Task: estimate the DFT-PBEsol result for Fe3Co2Ni3B4 in Cm.
Answer: volume per atom 8.5 Å^3/atom

Q: What does rev-vdW-DF2 give for monoclinic Bi2 Ga2 In2 Se9 in C2/m?
A: The volume per atom is 25.7 Å^3/atom.

Task: estimate the DFT (r2SCAN) result for monoclinic La4 Ru1 Zn2 in C2/m.
Answer: volume per atom 26.0 Å^3/atom

Experiment gives O3 Ti1 Y1 (Pnma) a volume of 11.55 Å³/atom (293 K, diffraction).
Q: What does DFT-PBEsol give for rhombohedral O3 Ti1 Y1 in R3c?
A: The volume per atom is 11.7 Å^3/atom.

Experimentally, ZrO2 (Pca21) has a volume of 11.28 Å³/atom (diffraction).
Task: estimate the hybrid DFT (HSE06) result for ZrO2 in Pca21.
Answer: volume per atom 11.3 Å^3/atom

Task: estimate the DFT-PBEsol result for orthorhombic Ge1 O8 V3 in Immm.
Answer: volume per atom 9.7 Å^3/atom

Q: What does r²SCAN+D3(BJ) give for Cu2In2SeS3 in C2?
A: The volume per atom is 21.6 Å^3/atom.

Q: What does hybrid DFT (HSE06) give for monoclinic Hf1 Mo4 Ti3 V6 in Cm?
A: The volume per atom is 15.0 Å^3/atom.

Task: estimate the SevenNet-0 (machine-learned potential) result for trigonal Ag1 Cl6 K2 V1 in P-3m1.
Answer: volume per atom 28.3 Å^3/atom

Q: What does DFT (r2SCAN) give for monoclinic Au3 Ge2 Sn2 in C2/m?
A: The volume per atom is 21.9 Å^3/atom.

Task: estimate the DFT-PBEsol result for monoclinic Al3 Pt2 Sr2 in C2/m.
Answer: volume per atom 21.7 Å^3/atom

Q: What does DFT (r2SCAN) give for hexagonal Al1 N1 Zr2 in P6_3/mmc?
A: The volume per atom is 16.4 Å^3/atom.

Task: estimate the r²SCAN+D3(BJ) result for tetragonal As1 Ba4 P1 in P4/mmm.
Answer: volume per atom 38.3 Å^3/atom

Q: What does MACE-MPA-0+D3(BJ) (machine-learned potential) give for orthorhombic Mo2 S1 Se3 in Pmc2_1?
A: The volume per atom is 19.7 Å^3/atom.

As measured, CaZrO3 (Pnma) has a volume of 12.87 Å³/atom (diffraction).
Q: What does hybrid DFT (HSE06) give for orthorhombic CaZrO3 in Pnma?
A: The volume per atom is 12.8 Å^3/atom.

Q: What does hybrid DFT (HSE06) give for GeGa2Te4 in I-4?
A: The volume per atom is 34.1 Å^3/atom.

Q: What does DFT-PBEsol give for Mg2Pb3GeSn2Se8 in C2/m?
A: The volume per atom is 25.2 Å^3/atom.

Q: What does DFT-PBEsol give for triclinic Cd5 Te8 Zn3 in P1?
A: The volume per atom is 37.3 Å^3/atom.

Task: estimate the DFT-PBEsol result for monoclinic Br1 I2 Pt1 in C2/c.
Answer: volume per atom 30.8 Å^3/atom

Q: What does DFT (r2SCAN) give for tetragonal Ag1 As1 Li2 S4 in I-42m?
A: The volume per atom is 21.0 Å^3/atom.

Q: What does MACE-MPA-0+D3(BJ) (machine-learned potential) give for Y2Cu2O2SeS in Imma?
A: The volume per atom is 15.4 Å^3/atom.

Q: What does DFT-PBEsol give for Ga3P2As in C2/m?
A: The volume per atom is 21.1 Å^3/atom.

Q: What does rVV10 give for monoclinic Cd1 P1 S1 Se2 in C2/m?
A: The volume per atom is 24.8 Å^3/atom.

Task: estimate the DFT-PBEsol result for monoclinic B4 Ni5 Pd3 in Cm.
Answer: volume per atom 10.3 Å^3/atom

Task: estimate the DFT (r2SCAN) result for tetragonal Fe4 Si2 Zr1 in P4_2/mnm (remark: doubtful).
Answer: volume per atom 13.3 Å^3/atom

Task: estimate the hybrid DFT (HSE06) result for FrCsTeCl6 in F-43m.
Answer: volume per atom 35.1 Å^3/atom

Task: estimate the r²SCAN+SOC result for tetragonal Nb1 Rh1 Zr2 in P4/mmm.
Answer: volume per atom 18.9 Å^3/atom

Q: What does hybrid DFT (HSE06) give for rhombohedral Ag2 Cu1 Sn3 in R-3c?
A: The volume per atom is 21.9 Å^3/atom.

Q: What does SevenNet-l3i5 (machine-learned potential) give for trigonal Mg1 Pb2 Se3 in P-3m1?
A: The volume per atom is 26.9 Å^3/atom.

Q: What does DFT (r2SCAN) give for cubic Ni1 Rh2 S4 in Fd-3m?
A: The volume per atom is 16.1 Å^3/atom.

Q: What does DFT (r2SCAN) give for Pt4Cu in R-3m?
A: The volume per atom is 14.7 Å^3/atom.

Task: estimate the DFT (r2SCAN) result for RbKSb2S4 in C2.
Answer: volume per atom 31.6 Å^3/atom